Computed values

| Formula | Space group | Case | Method | Result | experiment |
|---|---|---|---|---|---|
| N5 Sc3 Y2 | R-3m, No. 166 | - | PBEsol | lattice constant a 3.273 Å; c-axis length 40.06 Å; crystal density 5.131 g/cm^3; mean nearest-neighbour (NN) spacing 2.295 Å | - |
| SnSe2 | I-42d | - | PET-OMat-S (machine-learned potential) | elastic stiffness coefficient c44 10.54 GPa; Poisson's ratio (Voigt–Reuss–Hill average) 0.218; longitudinal acoustic velocity (polycrystalline average) 1.903 km/s; polycrystalline shear wave velocity 1.143 km/s; elastic Debye temperature θ_D 115.5 K | SnSe2 (1T, CdI2-type, P-3m1): Debye temperature 180 K (powder, calorimetric, low-temperature heat capacity) |
| Au1 Bi1 Nb2 O6 | Pmm2, No. 25 | (100)-plane biaxial strain: -1.5% | PBEsol | lattice constant a 3.711 Å; length of lattice vector b 7.486 Å; c-axis length 4.582 Å; crystal density 8.973 g/cm^3; mean nearest-neighbour (NN) spacing 2.053 Å; min. Au–1NN distance 2.750 Å | - |
| Ag3 Nb1 S4 | P-43m, No. 215 | - | HSE03 | calculated VBM–CBM gap 2.37 eV | - |
| omega-WB2 | - | - | PW91 | electronic density of states near the Fermi level (within about 0.4 eV) 0.281 states/eV per atom | - |
| Al3 O6 Y1 | C2/m, No. 12 | (001)-plane biaxial strain: -1.2% | HSE06@PBE | calculated VBM–CBM gap 6.51 eV | - |
| Pb1 Te2 Zn1 | P3m1, No. 156 | - | LDA | calculated VBM–CBM gap 0.39 eV | - |
| Al1 O4 Rb1 Si1 | P63, No. 173 | uniaxial strain ε = -1.5% along [11-20] | HSE06@PBE | calculated minimum direct band gap 6.338 eV | - |
| C1 Ge2 O2 | I-4m2, No. 119 | - | LDA | m_h* (harmonic average over directions) 0.651 m₀; isotropic shear modulus μ (Hill approximation) 60.63 GPa; Young's modulus (Voigt–Reuss–Hill average) 144.9 GPa; elastic stiffness coefficient c11 360.4 GPa; elastic stiffness coefficient c12 5.61 GPa | - |
| Al4 Mg1 O8 Zn1 | F-43m, No. 216 | (001)-plane biaxial strain: +2.4% | PBEsol | E_strained − E_unstrained 8.512 meV/atom; average in-plane stress (tensile positive) 5.881 GPa | - |
| Al1 O3 Sc1 | C2/m, No. 12 | - | MACE-MPA-0+D3(BJ) (machine-learned potential) | isotropic shear modulus μ (Hill approximation) 44.42 GPa; Young's modulus (Voigt–Reuss–Hill average) 122.6 GPa | Al1 O3 Sc1 (perovskite, Pnma): shear modulus 140 GPa (isotropic aggregate value) |
| Mg1 Se3 Zn2 | Imm2, No. 44 | uniaxial strain ε = +4.5% along [001] | GLLB-SC | m_e* 0.16 m₀ | - |